YNiAl (space group P-62m) by SevenNet-l3i5 (machine-learned potential) → volume per atom 18.2 A^3/atom
ordered Hf₀.₂₅Ti₀.₇₅O₂ (space group P2), +0.75% biaxial strain in the (001) plane by PET-OMAD-S (machine-learned potential) → volume per atom 10.7 A^3/atom
Pd2 Si1 (space group I4/mmm) by GGA-PBE → volume per atom 15.7 A^3/atom [observed: Pd2 Si1 (P-62m): volume 13.94 Å³/atom (diffraction)]
Au1 Ir1 (space group Pm3̄m) by LDA (remark: doubtful) → volume per atom 15.2 A^3/atom
AlBNAs (space group R3m), -0.75% biaxial strain in the (0001) plane by CHGNet 0.3.0 (machine-learned potential) → volume per atom 12.9 A^3/atom
As1 Ba8 Bi2 P1 (space group Amm2) by GGA-PBE → volume per atom 42.4 A^3/atom
O8 Si1 Ti1 Zr2 (space group Cmmm) by GGA-PBE → volume per atom 11.2 A^3/atom
YbTlSSe (space group R3m) by MACE-MPA-0 (machine-learned potential) → volume per atom 25.8 A^3/atom
As2 Ca1 Ir2 (space group I4/mmm) by r²SCAN → volume per atom 19.1 A^3/atom
Ga1 O8 Sc1 Ta2 (space group Imm2), at 10 GPa by PET-OMat-S (machine-learned potential) → volume per atom 11.2 A^3/atom
ordered Zn₀.₂₅Cd₀.₇₅S (space group Cm), P1 order with 46% unlike pairs by Stillinger-Weber (force field) → volume per atom 23.5 A^3/atom
Ni1 Ru1 (space group R3̄m), +2.4% biaxial strain in the (0001) plane by r²SCAN → volume per atom 12.7 A^3/atom